First-principles data

Crystal	Symmetry	Method	Remark	Result	measured
Ir₂P	Fm-3m	PBEsol	-	heat of formation -0.44 eV/atom	-
cubic Laves phase LaIr₂	-	PBE	-	volume 19.3 Å³/atom	volume = 18.92 Å³/atom (diffraction)
MgPdBi	F-43m	LDA	without LO-TO splitting	maximum zone-center phonon frequency (no LO-TO splitting) 206 cm-1	-
NaCl	-	PBE+D3(BJ)	-	volume 21.9 Å³/atom	volume = 22.43 Å³/atom (diffraction)